## Li2HgBr4 [Aem2]
PBEsol results
mean atomic volume: 28.3 Å³/atom

## vanadium nitride V4N [Pm-3m], at the lattice parameters of Mn4N
PBEsol results
mean distance to the closest neighbouring atom: 1.997 Å
d_avg (V site to first-shell neighbours): 2.354 Å

## ZrSn3Te8 [Cm]
r2SCAN-L results
remark: doubtful: it includes the strain energy of another functional's geometry
enthalpy of formation: -0.34 eV/atom

## magnesium indium nitride Mg2InN [R-3m]
BEEF-vdW results
minimum optical phonon frequency ω_min at the Γ point (imaginary modes negative): 44.41 1/cm

## HfTiO4 [P-421m], -1.6% biaxial strain in the (001) plane
PBEsol results
ε⊥ (normal to the (001) plane): 1.071 %

## hafnium iridium nickel germanide HfIr2NiGe2 [P-4m2]
MACE-MPA-0 (machine-learned potential) results
minimum optical phonon frequency ω_min at the Γ point (imaginary modes negative): 57.36 1/cm

## lanthanum hydride LaH3 [P6_3/mmc]
PBEsol results
mean atomic volume: 11.9 Å³/atom

## Cs4Ag2AsSb [Amm2]
PET-OMat-S (machine-learned potential) results
K0: 14 GPa

## TaCo7 intermetallic [Fm-3m]
HSE06 results
net spin moment: 1.45 μB per atom

## Mg3Pb3Se2Te4 [P3m1]
PBEsol results
remark: without LO-TO splitting
highest Γ-point phonon frequency: 275 1/cm

## BaGa2B2O7 [Cmcm]
r2SCAN-L results
remark: doubtful
hole effective mass (harmonic mean over directions): 2.534 mₑ

## TiRuCoAl intermetallic [Pmmm]
r²SCAN results
electronic density of states near the Fermi level (within about 0.2 eV): 0.124 states/eV per atom
G_VRH: 128.8 GPa
Hill Young's modulus EH: 322.0 GPa
VRH Poisson's ratio: 0.250
isotropic aggregate VP: 7.170 km s⁻¹
polycrystalline transverse sound velocity: 4.141 km s⁻¹

## C2N2Te3 [Pnma], at 2 GPa
r2SCAN+rVV10 results
electron effective mass: 0.56 mₑ

## IrRuNi4Al6 intermetallic [I4mm]
r²SCAN results
crystallographic density Dx: 7.731 g/cm³
mean distance to the closest neighbouring atom: 2.489 Å
unit cell dimension a: 4.037 Å
unit-cell parameter c: 18.18 Å
mean distance d_avg of the 8 nearest atoms from the Ru site: 2.531 Å

## copper rhodium telluride CuRh2Te4 [Fd-3m]
LDA results
mean atomic volume: 23.0 Å³/atom

## titanium ruthenium nickel silicide TiRuNi3Si3 [Amm2]
MACE-MPA-0 (machine-learned potential) results
mean atomic volume: 12.1 Å³/atom

## Ti3C2N [Immm], at 6 GPa
r²SCAN results
unit cell dimension a: 3.019 Å
lattice parameter b: 4.264 Å
unit-cell parameter c: 9.069 Å
crystallographic density Dx: 5.167 g/cm³
mean distance to the closest neighbouring atom: 2.130 Å
shortest bond length from C to its first coordination sphere: 2.129 Å

## Sn2MoS2Se4 [P3m1]
r2SCAN+rVV10 results
enthalpy of formation: -0.27 eV/atom

## MnB4 [Pnnm], +3% biaxial strain in the (100) plane, other dimensions held
AM05 results
electronic density of states near the Fermi level (within about 0.2 eV): 0.183 states/eV per atom
spin polarization near EF: -22.85 %
largest local magnetic moment (spin contribution): 0.595 μB

## CaSn2ZnO4 [Imm2]
vdW-DF-cx results
remark: doubtful: it relaxed to a cell whose proportions differ from the given one's by over 8%
electron effective mass: 0.22 mₑ

## Ba2Au2Sn [C2/c]
SevenNet-0 (machine-learned potential) results
remark: without LO-TO splitting
highest Γ-point phonon frequency: 90 1/cm

## NbAu2Zn [Fm-3m]
PBEsol+DMFT results
maximum long-time d-shell magnetic moment in the paramagnetic phase: 0.281 μB
largest unscreened (instantaneous) d-shell local moment: 1.834 μB
quasiparticle mass renormalisation: 1.185

## tin oxide SnO [Pmn2_1], shear strain of +5.4% between the [001] and [010] directions
rev-vdW-DF2 results
hole effective mass (harmonic mean over directions): 0.881 mₑ
energy relative to the unstrained structure: 2.258 meV atom⁻¹
shear stress σs: 0.693 GPa

## lanthanum palladium oxide La4PdO7 [C2/m], +1% [001] uniaxial strain
HSE06 results
unit cell dimension a: 13.37 Å
lattice parameter b: 4.038 Å
unit-cell parameter c: 9.444 Å
crystallographic density Dx: 6.933 g/cm³
mean distance to the closest neighbouring atom: 2.232 Å
shortest bond length from Pd to its first coordination sphere: 2.019 Å
lab value: La4PdO7 (C2/m): a = 13.469, b = 4.026, c = 9.448 Å (diffraction, on the paper's own axes)

## FeCuGa2 intermetallic [P4/mmm], +2.4% strain along [001], no Poisson relaxation
PBEsol results
electronic density of states near the Fermi level (within about 0.2 eV): 0.585 states/eV per atom
average electron speed at the Fermi level: 3.891 10⁵ m/s
spin polarization near EF: -42.32 %
largest local magnetic moment (spin contribution): 1.681 μB
MAE (positive for easy axis): 0.063 meV atom⁻¹
magneto-crystalline anisotropy energy (MAE) per volume (positive values favour an easy axis): 0.788 MJ/m³

## NbIr2Co intermetallic [P4/mmm]
PET-OMat-S (machine-learned potential) results
elastic stiffness coefficient c44: 199.6 GPa
VRH Poisson's ratio: 0.247
isotropic aggregate VP: 5.556 km s⁻¹
polycrystalline transverse sound velocity: 3.219 km s⁻¹
ΘD (elastic): 438.8 K

## BaMn2As2O [P4/mmm], parallel spins
AM05 results
electronic density of states near the Fermi level (within about 0.4 eV): 0.569 states/eV per atom
spin polarization near EF: -30.21 %
largest local magnetic moment (spin contribution): 2.752 μB

## K3BrI2 [Imm2]
PBEsol results
remark: without LO-TO splitting
highest Γ-point phonon frequency: 120 1/cm

## Nb2SbO7F [Cmmm], -1.5% (001) biaxial strain
SevenNet-l3i5 (machine-learned potential) results
energy relative to the unstrained structure: 9.758 meV atom⁻¹
⟨σ∥⟩ (tension positive): -8.725 GPa

## Sr4N4ClF [C2]
r²SCAN results
enthalpy of formation: -1.53 eV/atom

## LaNi2AsN [Cmcm]
LDA (VWN) results
electronic density of states near the Fermi level (within about 0.2 eV): 0.707 states/eV per atom

## V3Al intermetallic [P4/mmm]
r²SCAN results
K0: 169 GPa